Calculated properties

Ta₃Co₇FeAl (#156) was studied in GGA-PBEsol, where its volume equals 12.0 A^3/atom.
Experiment gives unstrained KNbO3 (P4mm) a volume of 12.98 Å³/atom (diffraction). Within GGA-PBEsol, KNbO3 (Pm-3m) (+1% uniaxial strain along [001]) is found to have a volume of 12.7 A^3/atom.
Within GGA-PBEsol, Pb₂Sn₂SSe₃ (#99) is found to have a volume of 26.7 A^3/atom.
Co₄PtSi₅ (#83) was studied in GGA-PBEsol, where its volume equals 11.2 A^3/atom.
Within GGA-PBEsol, Cs₄RbAuO₂Se (#123) is found to have a volume of 35.4 A^3/atom.
ordered ScTe₀.₇₅Se₀.₂₅ (#65) was studied in r²SCAN, where its volume equals 24.3 A^3/atom.
When C5H4N2O3S2 (P-1) is measured, the volume is 11.38 Å³/atom (293 K, diffraction). C₅H₄N₂O₃S₂ (#2) was studied in r2SCAN+D3(BJ), where its volume equals 10.8 A^3/atom.
Mo2SSe3 (Pm) was studied in rev-vdW-DF2, where its volume equals 20.3 A^3/atom.
When C6H6Cl6FeO9Ru2 (P-1) at ambient pressure is measured, the volume is 16.04 Å³/atom (120 K, diffraction). C₆H₆Cl₆FeO₉Ru₂ (#2) (at 1.5 gigapascals) was studied in rVV10, where its volume equals 14.6 A^3/atom.
Within GGA-PBEsol, Cd₂SnCuO₄ (#44) is found to have a volume of 15.1 A^3/atom.
RuCo₆Ag₃ (#156) (uniaxial [11̄00] strain of +3.6%) was studied in HSE (remark: doubtful), where its volume equals 14.5 A^3/atom.
Within HSE, Cs4Mg2Cd2Sb3As (Fmm2) (at 1.5 GPa) is found to have a volume of 33.4 A^3/atom.
La₂LuScO₆ (#187) was studied in GGA-PBEsol, where its volume equals 19.0 A^3/atom.
MgSn₂HgSe₄ (#74) (Imma site ordering, fraction of unlike pairs = 46%) was studied in GGA-PBEsol, where its volume equals 24.1 A^3/atom.
Nb₆GaBi (#200) was studied in PET-MAD-S 1.6 (machine-learned potential), where its volume equals 18.3 A^3/atom.
BaSr₂Ti₃O₉ (#123) ((100) in-plane biaxial strain of +3%) was studied in rigid-ion Morse (force field), where its volume equals 12.7 A^3/atom.